| compound | symmetry | system | functional | result | lab value |
|---|---|---|---|---|---|
| TlK2InCl4 (thallium potassium indium chloride) | P2/m, monoclinic | - | r2SCAN+rVV10 | computed minimum vertical band gap 3.381 eV | - |
| BaMg2As2 (barium magnesium arsenide) | I4/mmm, tetragonal | - | r2SCAN meta-GGA | computed minimum vertical band gap 1.436 eV | - |
| GeO2 | Ima2 | - | CAM-B3LYP | computed minimum vertical band gap 9.040 eV | GeO2 (rutile, P42/mnm): band gap 4.68 eV |
| Rb2PoCl6 | Fm-3m, cubic | - | HISS | computed minimum vertical band gap 4.629 eV | - |
| Hg3S2Se | Pmn2_1, orthorhombic | constrained to the Cd3S2Se lattice | TASK | computed minimum vertical band gap 0.214 eV | - |
| ordered Sn0.25Si0.75O2 | Cmmm, orthorhombic | - | HSE06 hybrid DFT | computed minimum vertical band gap 5.474 eV | - |
| TiSiC2 | R3m, rhombohedral | (0001) in-plane biaxial strain of +1% | HSE06 hybrid DFT | computed minimum vertical band gap 1.949 eV; energy difference ΔE with respect to the unstrained lattice 3.082 meV per atom; mean in-plane stress σ∥ (positive = tensile) 4.189 GPa | - |
| LuTaO4 | P2/c | +0.8% uniaxial strain along [010] | DD-RSH-CAM | computed minimum vertical band gap 7.452 eV | - |
| ordered In0.2Al0.8N | Imm2, orthorhombic | (001) in-plane biaxial strain of -3% | M05-2X | computed minimum vertical band gap 6.684 eV | In0.2Al0.8N (alloy, P63mc): band gap 4.24 eV (film, along c, 300 K, spectroscopic ellipsometry) |
| LaScTa2O8 (lanthanum scandium tantalum oxide) | C2, monoclinic | (100) in-plane biaxial strain of -3% | r2SCAN meta-GGA | computed minimum vertical band gap 4.250 eV | - |
| K3AgZn2Se4 (potassium silver zinc selenide) | Cm, monoclinic | - | DFT-LDA | computed minimum vertical band gap 1.336 eV | - |
| MgC2 | P42/mnm | - | sX-LDA | computed minimum vertical band gap 3.532 eV | - |
| Hg3NCl3 | Pm, monoclinic | - | HSE06 hybrid DFT | computed minimum vertical band gap 1.687 eV | - |
| ZnHg4Se5 | I-4m2 | on the lattice of CdHg4Se5 | PBE0+SOC | computed minimum vertical band gap 0.554 eV | - |
| ScBiO4 | Cmmm | - | r2SCAN meta-GGA | computed minimum vertical band gap 0.739 eV | - |
| SrH2GeO2BrCl | Cm | - | GW (G0W0 from PBEsol) | computed minimum vertical band gap 4.408 eV | - |